HfPdCuIn (space group F-43m) | HISS | density of states within about 0.2 eV of the Fermi level 0.267 states/eV per atom | mean Fermi velocity 6.584 10⁵ m/s
SiSSe (space group Ima2) | optB86b-vdW (remark: doubtful: it relaxed to a cell whose proportions differ from the given one's by over 8%) | lowest optical phonon at the zone centre (negative if imaginary) 67.30 cm⁻¹
BaAu2PbTe4 (space group I222) | SCAN | volume 35.1 Å³/atom
Ag2Pd2AuSn (space group P1) | GGA-PBEsol | energy of formation -0.23 eV/atom
Ti4AgAl3 (space group I4/mmm), on the lattice of Sc4AgAl3 | HISS | density of states within about 0.2 eV of the Fermi level 0.493 states/eV per atom
ZrPS (space group P4/nmm) | GGA-PBEsol | volume 16.4 Å³/atom
Sr2PdPtAs2 (space group Pc) | r²SCAN | density of states within about 0.4 eV of the Fermi level 0.405 states/eV per atom | highest zone-centre vibration of the computed cell 215.2 cm⁻¹ | energy of mixing from SrPtAs and SrPdAs in the I41md structure -2.546 meV/atom
sphalerite (zinc sulfide), +0.5% equibiaxial strain in (111) | PET-OMat-S (machine-learned potential) | energy relative to the unstrained cell 0.455 meV/atom | mean in-plane stress, positive in tension 0.721 GPa
In3AlSb4 (space group Pm) | GGA-PBEsol | lowest optical phonon at the zone centre (negative if imaginary) 28.58 cm⁻¹
ScSbSe (space group I4/mmm) | GGA-PBEsol | lowest optical phonon at the zone centre (negative if imaginary) 33.36 cm⁻¹
BaZnGe (space group P63/mmc) | GGA-PBEsol | density 5.720 g/cm³ | mean distance to the nearest neighbour 2.848 Å | lattice constant a 4.376 Å | lattice constant c 9.640 Å | mean distance from the Ba site to its 12 nearest neighbours 3.492 Å; vs experiment: a = 4.457, c = 9.655 Å (diffraction)
LiThNTe (space group R-3m) | HSE06 | calculated band gap 1.83 eV
SrAgGe3 (space group I4mm) | SevenNet-0 (machine-learned potential) | energy of formation -0.30 eV/atom
RbBrF2 (space group P6_3/mmc) | r2SCAN+D3(BJ) | volume 26.5 Å³/atom
Rb3ZnF6 (space group P-1) | GGA-PBEsol | bulk modulus 33 GPa
ordered ScBr2I0.5Cl0.5 (space group Cm) | MACE-MPA-0+D3(BJ) (machine-learned potential) (remark: without LO-TO splitting) | top optical phonon 305 cm-1